[LDA against the same structure] C15 ScIr2 in Fd-3m, compare: structure: LDA energy above the lower-energy polymorph in the trial report = 41 meV per atom
[r2SCAN+rVV10] monoclinic SnRuS in P2₁/c: theoretical minimum direct band gap = 0.36 eV
[r2SCAN+U] rhombohedral CaNiO₂ in R3̄m: maximum magnetic moment on an individual atom = 1.70 μB, magnetization = 0.00 T, energetic preference for ferromagnetism over the lowest-lying alternative ordering = -1.1 meV per magnetic atom
[DFT-PBE] Na2EuHg2 in P-3m1: magnetic moment per atom = 0.0 μB/atom
[DFT-r2SCAN] orthorhombic LiMgFeH₇ in C222₁: E_f = -0.2 eV per atom
[r2SCAN+U] tetragonal CoCrF₆ in I4/m: mass per unit volume = 3.59 g/cm^3, energy relative to the most stable decomposition products = 24 meV per atom
[DFT-PBE] cubic Co₂CrAl in Fm3̄m: mass per unit volume = 7.03 g/cm^3, energy relative to the most stable decomposition products = 60 meV per atom, cohesion energy = 4.64 eV per atom, total DOS at the Fermi energy = 0.99 per eV per atom
[r2SCAN+U] rhombohedral Zn₃Cr₃O₈ in R3̄m: maximum magnetic moment on an individual atom = 2.28 μB, magnetization = 0.64 T, magnitude of the spin polarization at the Fermi level = 100 %, energetic preference for ferromagnetism over the lowest-lying alternative ordering = 16 meV per magnetic atom
[HSEsol] tetragonal CsSnBrCl₂ in P4/mmm: theoretical minimum direct band gap = 0.70 eV, theoretical SOC-corrected band gap = 0.50 eV, mass per unit volume = 3.79 g/cm^3, energy relative to the most stable decomposition products = 16 meV per atom; vs lab value: CsSnBrCl2 (alloy, Pm-3m): band gap 2.42 eV (diffuse reflectance)
[DFT-r2SCAN] rhombohedral Rh₅Be₄Si in R3̄m: magnetic moment per atom = 0.0 μB/atom
[DFT-HSE06] rhombohedral Cd₂TiGeO₆ in R3̄: V/N = 11 Å^3/atom
[r2SCAN+rVV10] monoclinic AcGeN in P2₁/c: V/N = 21 Å^3/atom
[a learned potential, Reuss's bound at 300 K, on a structure that the potential relaxed and DFT didn't] tetragonal Mg₂Ti₂NbN₅ in I4₁/a: Reuss bulk modulus at 300 K from a machine-learning interatomic potential = 234.4 GPa
[PBEsol against the same mixture relaxed again] rhombohedral CaMnTc₂O₆ in R3, compare: mixture: PBEsol energy relative to the mixture of competing phases = 118 meV per atom
[DFT-r2SCAN] cubic Pb₂YSbO₆ in Fm3̄m: E_f = -2.0 eV per atom
[DFT-PBE] orthorhombic LiEuSb in Pnma: E_f = -1.0 eV per atom
[GW (G₀W₀@r2SCAN)] α-SnS in Pnma: theoretical E_gap = 1.6 eV; vs lab value: band gap 1.1 eV (orthorhombic, approximate)
[r2SCAN+U] orthorhombic CeIBr₂ in Cmcm: mass per unit volume = 5.07 g/cm^3, energy relative to the most stable decomposition products = 10 meV per atom
[r2SCAN+rVV10] rhombohedral Ca₂SbI in R3̄m: E_f = -1.5 eV per atom
[DFT-r2SCAN] orthorhombic Mg₂MnH₇ in Cmcm: V/N = 7 Å^3/atom
[GW (G₀W₀@r2SCAN)] cubic CsSrCl₃, start: r²SCAN: theoretical E_gap = 8.2 eV
[DFT-PBE] cubic Ca₃SbN in Pm3̄m: magnetic moment per atom = 0.0 μB/atom
[DFT-HSE06] triclinic BaPbP₂Se₆ in P1̄: theoretical E_gap = 2.7 eV
[DFT-r2SCAN] Ca2OsH6 in Fm-3m: magnetic moment per atom = 0.0 μB/atom
[DFT-r2SCAN] monoclinic Y₃Si₂O₆Cl₅ in C2/m: V/N = 19 Å^3/atom; vs lab value: volume 19.24 Å³/atom (diffraction)
[DFT-PBE] LiIrBeSi in F-43m: theoretical E_gap = 0.0 eV
[DFT-r2SCAN] hexagonal LaPt₃B₂ in P6/mmm: V/N = 15 Å^3/atom
[DFT-r2SCAN] ScPdAl in P-62m: shear modulus = 35 GPa, modulus of elasticity = 95 GPa
[DFT-r2SCAN] monoclinic Sc₃AsS₃ in Pc: E_f = -2.0 eV per atom
[DFT-r2SCAN] orthorhombic CuFe₃Cr₂S₈ in Imm2: E_f = -0.7 eV per atom
[r2SCAN+rVV10] orthorhombic BaFe₂AsTe₂ in Cmcm: maximum magnetic moment on an individual atom = 3.03 μB, magnetization = 0.00 T, energetic preference for ferromagnetism over the lowest-lying alternative ordering = -236 meV per magnetic atom
[DFT-HSE06] rhombohedral KAsF₆: theoretical E_gap = 8.1 eV